DFT (PBEsol) run on tetragonal OsGa2 in I4/mmm finished: frequency of the lowest Γ-point optical mode (negative values denote imaginary frequencies) = 158.0 cm⁻¹
DFT-LDA run on monoclinic Rb2AuCuSe2 in C2/m finished: frequency of the lowest Γ-point optical mode (negative values denote imaginary frequencies) = 23.28 cm⁻¹
PET-OMAD-S (machine-learned potential) run on orthorhombic In3AlAs2Sb2 in Pmm2 finished: frequency of the lowest Γ-point optical mode (negative values denote imaginary frequencies) = 37.65 cm⁻¹
DFT (PBEsol) run on trigonal InGa3P3Sb in P3m1, at a pressure of 1 GPa finished: frequency of the lowest Γ-point optical mode (negative values denote imaginary frequencies) = 41.17 cm⁻¹
SevenNet-0 (machine-learned potential) run on rhombohedral Al6WO12 in R-3 finished: frequency of the lowest Γ-point optical mode (negative values denote imaginary frequencies) = 184.9 cm⁻¹
MACE-MPA-0 (machine-learned potential) run on Nb5Ag in Cmmm, +3% uniaxial strain along [100] finished: frequency of the lowest Γ-point optical mode (negative values denote imaginary frequencies) = 69.71 cm⁻¹
LDA+U run on rhombohedral ordered Mg0.5Zn0.5O in R-3m finished: frequency of the lowest Γ-point optical mode (negative values denote imaginary frequencies) = 180.2 cm⁻¹, mean high-frequency relative permittivity = 3.715, direction-averaged n(0) = 1.927, birefringence (ne − no) = -0.020
DFT-LDA run on tetragonal Li4OI2 in I4/mmm, constrained to the Li4OBr2 lattice finished: frequency of the lowest Γ-point optical mode (negative values denote imaginary frequencies) = 91.92 cm⁻¹, mean high-frequency relative permittivity = 4.980, direction-averaged n(0) = 2.232, birefringence (ne − no) = -0.001
SevenNet-l3i5 (machine-learned potential) run on cubic LuRu3B in Pm-3m finished: frequency of the lowest Γ-point optical mode (negative values denote imaginary frequencies) = -54.85 cm⁻¹
DFT (PBEsol) run on triclinic Zn4Si3GeN8 in P1, at a pressure of 3 GPa finished: frequency of the lowest Γ-point optical mode (negative values denote imaginary frequencies) = 136.9 cm⁻¹, mean high-frequency relative permittivity = 5.338, direction-averaged n(0) = 2.310
PET-OMAD-S (machine-learned potential) run on tetragonal YIn2Al in P4/mmm finished: frequency of the lowest Γ-point optical mode (negative values denote imaginary frequencies) = 98.77 cm⁻¹
HSE06+D3(BJ) run on SeF4 in P21 (remark: doubtful: this method may have relaxed the cell to another structure than the given one) finished: frequency of the lowest Γ-point optical mode (negative values denote imaginary frequencies) = 16.84 cm⁻¹
DFT (PBEsol) run on NaMg2GaO4 in I-42m finished: frequency of the lowest Γ-point optical mode (negative values denote imaginary frequencies) = 197.1 cm⁻¹
r2SCAN meta-GGA run on Mg3HgS4 in P-43m, +3% biaxial strain in the (110) plane, other dimensions held finished: frequency of the lowest Γ-point optical mode (negative values denote imaginary frequencies) = 57.95 cm⁻¹, mean high-frequency relative permittivity = 4.645, direction-averaged n(0) = 2.155
DFT (PBEsol) run on PtGeSi in Imm2 finished: frequency of the lowest Γ-point optical mode (negative values denote imaginary frequencies) = -46.07 cm⁻¹
r²SCAN+D4 run on NaLiSrSiO4 in I-4, -2% biaxial strain in the (001) plane finished: frequency of the lowest Γ-point optical mode (negative values denote imaginary frequencies) = 149.4 cm⁻¹, mean high-frequency relative permittivity = 2.817, direction-averaged n(0) = 1.678, birefringence (ne − no) = 0.019
r2SCAN meta-GGA run on Cs2AgTaSe4 in Fddd, -1% uniaxial strain along [010] finished: frequency of the lowest Γ-point optical mode (negative values denote imaginary frequencies) = 13.00 cm⁻¹
HSE06 hybrid DFT run on tetragonal ordered In0.75Al0.25As in I-42m finished: frequency of the lowest Γ-point optical mode (negative values denote imaginary frequencies) = 62.41 cm⁻¹
HSE06 hybrid DFT run on rhombohedral CuInAl3GaO8 in R3m, (0001) plane strained biaxially by -1% finished: frequency of the lowest Γ-point optical mode (negative values denote imaginary frequencies) = 110.8 cm⁻¹
PET-OMat-S (machine-learned potential) run on LaYC4 in Cmmm finished: frequency of the lowest Γ-point optical mode (negative values denote imaginary frequencies) = 70.22 cm⁻¹
DFT (PBEsol) run on monoclinic vanadium diphosphide (VP2) in C2/m, -1.6% strain applied along the [001] axis finished: frequency of the lowest Γ-point optical mode (negative values denote imaginary frequencies) = 217.2 cm⁻¹
DFT (PBEsol) run on B2 RuAl in Pm-3m, -1.5% uniaxial strain along [111] finished: frequency of the lowest Γ-point optical mode (negative values denote imaginary frequencies) = 317.4 cm⁻¹, 300 K lattice-scattering resistivity in the basal plane = 6.551 uOhm cm, ρph(300 K) along c = 6.335 uOhm cm, electron-phonon coupling strength λ = 0.357, electron mean free path (EMFP) at 300 K = 9.107 nm; vs measured: unstrained RuAl (Pm-3m): resistivity 14.3 μΩ cm (polycrystal, 300 K, van der Pauw)
r2SCAN meta-GGA run on orthorhombic HfSi2C3 in Imm2 finished: frequency of the lowest Γ-point optical mode (negative values denote imaginary frequencies) = 166.1 cm⁻¹
MEAM (force field) run on Cu3Au-type TiPt3 finished: frequency of the lowest Γ-point optical mode (negative values denote imaginary frequencies) = 126.0 cm⁻¹